Calculated properties

Q: What does optB86b-vdW give for rock-salt NNd?
A: The average volume per atom is 16.9 Å³ per atom.
As measured, it has a volume of 16.87 Å³/atom (diffraction).

Task: estimate the vdW-DF-cx result for AuITe (P2₁/c).
Answer: average volume per atom 31.6 Å³ per atom
As measured, AuITe (P21/c) has a volume of 32.36 Å³/atom (diffraction).